Computed values

| Compound | Space group | Case | Functional | Remark | Volume [Å³/atom] | observed |
|---|---|---|---|---|---|---|
| 6R-TaSe2 | - | -0.5% biaxial strain in the (0001) plane | r2SCAN+D3(BJ) | - | 21.7 | unstrained TaSe2 (P63/mmc): volume = 21.58 Å³/atom (diffraction) |
| B1 Ir1 | P-6m2 | - | HSE06 | - | 10.6 | - |
| Ag1 Fe1 Se4 Sn1 | Imma | -1% biaxial strain in the (001) plane | SevenNet-0 (machine-learned potential) | - | 23.1 | - |
| Ag1 As2 Te2 Y3 | P-4m2 | - | PBEsol | doubtful: it relaxed to a cell whose proportions differ from the given one's by over 8% | 29.5 | - |
| Ag2SiSe3 | Cc | at 6 GPa | PBEsol | - | 20.2 | - |
| As1 Au1 Mg1 | P63/mmc | - | PBEsol | - | 19.4 | - |
| Pt6 Sn1 Ta1 | P4/mmm | - | optB88-vdW | - | 16.5 | - |
| Ta3Pd2 | I4/mmm | +3% biaxial strain in the (100) plane | AM05 | - | 16.5 | - |
| Ga2 In1 S3 | C2/m | - | r2SCAN+D3(BJ) | - | 23.2 | - |
| CaIrPb2 | Cmcm | +2% biaxial strain in the (001) plane | HSEsol | - | 23.7 | - |
| MnCoCu2Te4 | P-42m | - | PBEsol | - | 22.9 | - |
| C3 Ti2 V2 | R3m | at 12 GPa | MACE-MPA-0 (machine-learned potential) | - | 10.2 | - |
| Co4 Ni3 Pd2 Pt1 | P4mm | - | MACE-MPA-0 (machine-learned potential) | - | 12.5 | - |
| F8 Nb1 Sc1 | Amm2 | - | r2SCAN+D3(BJ) | - | 11.7 | - |
| FeCu7 | I4/mmm | - | EAM (force field) | - | 11.9 | - |
| Ba4 Pd1 Pt1 Sr6 | Pmmm | - | PBEsol | - | 47.5 | - |
| La2 Sb1 Se1 | Imma | - | PET-OMat-S (machine-learned potential) | - | 31.8 | - |
| Co1 Nb1 Si2 Zr1 | C2/m | - | PET-OMat-S (machine-learned potential) | - | 15.2 | - |
| Ba2 Ge1 Zn2 | C2/c | - | HSE06 | - | 29.7 | - |
| C8H6Se2 | P21/c | - | rVV10 | - | 12.0 | - |
| Ru1 Se4 | C2/m | +1.5% biaxial strain in the (001) plane | r2SCAN+rVV10 | - | 21.6 | - |
| Ga1 O4 V1 | Pnc2 | - | PBEsol | - | 9.8 | - |
| Al3P2As | P3m1 | - | PET-MAD-S 1.6 (machine-learned potential) | - | 21.3 | - |
| Al6 Sr1 | P4/mmm | - | PBEsol | - | 21.6 | - |